r2SCAN+U predicts that Na2TlUCl6 (space group R3) has a volume of 29.5 Å³ per atom.
r2SCAN+U gives SrMg2VF8 (space group Cmmm) a volume of 13.2 Å³ per atom.
r2SCAN+rVV10 predicts that C32H22Cd2N6O14 (space group P-1) has a volume of 10.6 Å³ per atom.
DFT (r2SCAN) gives Zr2Pt9Zn (space group P4/mmm) a volume of 15.8 Å³ per atom.
DFT (r2SCAN) predicts that SrAuGa3 (space group I4mm) has a volume of 21.1 Å³ per atom.
r2SCAN+rVV10 predicts that SrSbAs (space group Pm) has a volume of 28.8 Å³ per atom.
r2SCAN+rVV10 predicts that C16H18RuS2 (space group P-1) has a volume of 9.3 Å³ per atom.
In experiments on AuSn2 (Pbca), the volume is 23.88 Å³/atom (diffraction). DFT (r2SCAN) gives AuSn2 (space group R-3m) a volume of 25.1 Å³ per atom.
DFT (r2SCAN) gives Ca3AgIn3 (space group C2/m) a volume of 28.1 Å³ per atom.
DFT (r2SCAN) predicts that La2Ni3InSi4 (space group P-4m2) has a volume of 17.4 Å³ per atom.
DFT (r2SCAN) gives MgCuZn3 (space group Cmcm) a volume of 15.4 Å³ per atom.
DFT (r2SCAN) gives PdAu5Zn2 (space group Pbam) a volume of 16.2 Å³ per atom.
DFT (r2SCAN) predicts that Sc4CSb2 (space group I4/mmm) has a volume of 20.9 Å³ per atom.
DFT (r2SCAN) gives Sc2MgCo5B2 (space group P4/mbm) a volume of 11.6 Å³ per atom.
DFT (r2SCAN) gives Cs2MnFe(CN)6 (space group Fm-3m) a volume of 18.0 Å³ per atom.
DFT (r2SCAN) predicts that RhRuO4 (space group P21/c) has a volume of 10.4 Å³ per atom.
DFT (r2SCAN) predicts that FrGaH4 (space group P42/nmc) has a volume of 21.4 Å³ per atom.
r2SCAN+rVV10 gives K2SnS2 (space group P21/c) a volume of 30.6 Å³ per atom.
DFT (r2SCAN) gives La3Ni7Ga4 (space group C2/m) a volume of 16.7 Å³ per atom.
r2SCAN+U predicts that Co2P5O15 (space group P2/c) has a volume of 12.1 Å³ per atom.
r2SCAN+rVV10 predicts that Cs2PtP2 (space group Cmcm) has a volume of 31.2 Å³ per atom.
r2SCAN+rVV10 gives BaAl2Se4 (space group I422) a volume of 28.5 Å³ per atom.
As measured, CrCl3·6H2O (R-3c) has a volume of 11.10 Å³/atom (diffraction). r2SCAN+U+rVV10 predicts that CrCl3·6H2O (space group R-3c) has a volume of 10.7 Å³ per atom.
DFT (r2SCAN) gives La5Mg4Al (space group P4/mmm) a volume of 30.8 Å³ per atom.
r2SCAN+U predicts that NiP2TeO9 (space group Pnma) has a volume of 13.2 Å³ per atom.
r2SCAN+rVV10 predicts that Sc3ZrBi4 (space group Cmmm) has a volume of 26.6 Å³ per atom.
DFT (r2SCAN) predicts that FrTaF6 (space group R-3) has a volume of 19.1 Å³ per atom.
DFT (r2SCAN) gives Sr2RhO5 (space group Pnma) a volume of 13.3 Å³ per atom.
DFT (r2SCAN) predicts that Sr2CaGa2Ge2 (space group Immm) has a volume of 26.5 Å³ per atom.
DFT (r2SCAN) gives SrMg10Ag2 (space group Fmmm) a volume of 23.2 Å³ per atom.
DFT (r2SCAN) gives Hf4V3Mn5 (space group Amm2) a volume of 15.7 Å³ per atom.
r2SCAN+rVV10 predicts that C10H8Cl2N2OSV (space group P-1) has a volume of 12.1 Å³ per atom.